Q: What does hybrid DFT (HSE06) give for Sc2ZrN2 (Immm)?
A: The calculated band gap is 0.00 eV.

Q: What does HLE16 give for Ga3Al5As8 (R3m, #160) (with the lattice vectors of Ga3Al5P8)?
A: The calculated band gap is 2.08 eV.

Task: estimate the hybrid DFT (HSE06) result for FePt3 (I4/mmm).
Answer: calculated band gap 0.00 eV

Task: estimate the DFT (PBEsol) result for CaZrIr2 (P4/mmm, #123) (-4.5% (001) biaxial strain, out-of-plane dimension fixed).
Answer: calculated band gap 0.00 eV

Q: What does PBEsol+DMFT give for Co3CuAl2 (P4mm, #99) ((001) in-plane biaxial strain of -3%)?
A: The calculated band gap is 0.00 eV.

Q: What does TM give for Al2BiSbTe4 (P2/m, #10) (remark: doubtful: it relaxed to a cell whose proportions differ from the given one's by over 8%)?
A: The calculated band gap is 0.00 eV.

Q: What does DSH+SOC give for HfZrO4 (Pc, #7) ((001) in-plane biaxial strain of -0.5%)?
A: The calculated band gap is 6.64 eV.

Task: estimate the LDA+U result for CuAgB2S2Se2 (C2, #5) ((010) in-plane biaxial strain of +1.6%).
Answer: calculated band gap 1.66 eV

Task: estimate the vdW-DF-cx result for CoI3 (R-3, #148) (1.5 GPa).
Answer: calculated band gap 0.38 eV

Q: What does LDA (VWN) give for Ta2NbWC2 (P3m1, #156)?
A: The calculated band gap is 0.00 eV.

Q: What does B3PW91 give for CsRb2InCl6 (R3, #146)?
A: The calculated band gap is 5.50 eV.

Task: estimate the hybrid DFT (HSE06) result for MoRhAl (I4mm, #107).
Answer: calculated band gap 0.00 eV

Task: estimate the rVV10 result for MoTeS4 (P2/m, #10) (+3% (100) biaxial strain, out-of-plane dimension fixed) (remark: doubtful: it relaxed to a cell whose proportions differ from the given one's by over 8%).
Answer: calculated band gap 0.00 eV

Task: estimate the GW (G0W0 from r2SCAN) result for Sr2As2O2Se3 (C2/m, #12).
Answer: calculated band gap 1.56 eV

Task: estimate the PBEsol+SOC result for Pt4Ni6LiAu (I4/mmm, #139).
Answer: calculated band gap 0.00 eV

Task: estimate the hybrid DFT (HSE06) result for ZnCdSSe (Cm) (at 0.5 GPa).
Answer: calculated band gap 2.15 eV
Experiment gives Cd0.5Zn0.5S0.5Se0.5 (wurtzite, P63mc) a band gap of 2.43 eV (film, 300 K, optical transmission).

Task: estimate the DFT (r2SCAN) result for RhPSe (P213, #198).
Answer: calculated band gap 1.38 eV

Q: What does DFT-LDA give for TaCu2Al (P4/mmm, #123) (with the lattice vectors of TaCo2Al)?
A: The calculated band gap is 0.00 eV.

Task: estimate the hybrid DFT (HSE06) result for InAs (P63/mmc, #194).
Answer: calculated band gap 0.00 eV
Experimentally, InAs (F-43m) has a band gap of 0.35 eV (298 K).

Task: estimate the SCAN0 result for Ga3AlAsSb3 (Pmm2) (+2.4% biaxial strain in the (100) plane) (remark: doubtful).
Answer: calculated band gap 1.10 eV

Q: What does r2SCAN+D3(BJ)-ATM+SOC give for Ta2Nb2AsSb3 (Pmm2, #25)?
A: The calculated band gap is 0.00 eV.

Task: estimate the PBEsol+U result for MgZn4SeTe4 (Imm2, #44).
Answer: calculated band gap 1.35 eV

Task: estimate the DFT (PBEsol) result for Nb3Mo3PtAl (R3, #146).
Answer: calculated band gap 0.00 eV

Q: What does hybrid DFT (HSE06) give for Li2SiF6 (P-31m, #162) (with the lattice vectors of Li2TiF6)?
A: The calculated band gap is 10.38 eV.